First-principles data

According to r2SCAN+rVV10, FrCeCuS3 [Cmcm] has an energy above the convex hull of 0.0 meV per atom, a calculated density of 5.36 g/cc and a DFT+SOC formation energy of -1.605 eV/atom. At the r2SCAN+rVV10 level, RbNaCd2Cl6 [C2/c] shows a calculated Eg (direct) of 3.78 eV. At the DFT-r2SCAN level, LaCr2C2 [Fddd] shows a magnitude of e²qQ/h at the Cr site of 10.4 MHz, a highest-frequency Cr NQR line of 5.19 MHz, an electric field gradient (EFG) Vzz at carbon nuclei of -1.27 ×10²¹ V/m² and an EFG asymmetry parameter η at the C site of 0.91. According to DFT-r2SCAN, CsPrW2O8 [C2/c] (remark: 4f levels left out) has a calculated Eg (direct) of 4.21 eV, a calculated fundamental gap including spin–orbit effects of 4.13 eV and a calculated min. direct gap (incl. SOC) of 4.15 eV. At the DFT-r2SCAN level, Zr2N2Te [Immm] shows an energy above the convex hull of 18 meV per atom, a crystal binding energy relative to isolated atoms of 6.28 eV/atom, a calculated density of 5.71 g/cc and a DFT+SOC formation energy of -1.632 eV/atom. According to DFT-r2SCAN, Au4GaSn [Cmc21] has an intraband plasma frequency of 5.72 eV, a root mean square (RMS) electron velocity on the Fermi surface of 8.17 ×10⁵ m/s, a resistivity–mean free path product (ρλ) of 13.4 ×10⁻¹⁶ Ω m², a min. plasma freq. of 5.41 eV, a largest principal plasma frequency of 6.00 eV and a ρ × λ (best axis) of 12.5 ×10⁻¹⁶ Ω m². According to DFT-r2SCAN, CsAgAlF6 [Pnma] has a volume per atom of 15 Å³ per atom. Measurements on it find a volume of 15.37 Å³/atom (diffraction). At the DFT-r2SCAN level, AgMgF4 [P21/c] shows an avg. Bader charge (Ag) of 1.30 e, an avg. Bader charge (Mg) of 1.80 e and an avg. Bader charge (F) of -0.78 e. According to DFT-r2SCAN, La6CN2F3 [C2/m] has an average atomic basin volume of lanthanum from Bader analysis of 22.7 Å3, an average atomic basin volume of carbon from Bader analysis of 17.9 Å3, an average atomic basin volume of nitrogen from Bader analysis of 15.0 Å3 and an average atomic basin volume of fluorine from Bader analysis of 13.5 Å3. According to r2SCAN+rVV10, PbSnH2Cl8 [C2/m] has an average atomic basin volume of lead from Bader analysis of 25.1 Å3, an average atomic basin volume of tin from Bader analysis of 12.4 Å3, an average atomic basin volume of hydrogen from Bader analysis of 3.2 Å3 and an average atomic basin volume of chlorine from Bader analysis of 31.4 Å3. According to DFT-r2SCAN, PdSi64 [P-43m] has an electric field gradient (EFG) Vzz at palladium nuclei of 0.00 ×10²¹ V/m². According to DFT-r2SCAN, ScCuAgGa [F-43m] has a formation enthalpy of -0.3 eV/atom.